First-principles data

diplatinum silicide (I4/mmm), +2.25% uniaxial deformation along [100]
functional: DFT (PBE)
mean atomic volume: 15.9 Å3/atom
lab value: unstrained Pt2Si (I4/mmm): volume 15.49 Å³/atom (diffraction)